Computed values

* LiEuPSe4 (Ama2): HSE06 theoretical electronic band gap 1.37 eV; vs experiment: band gap 2.0 eV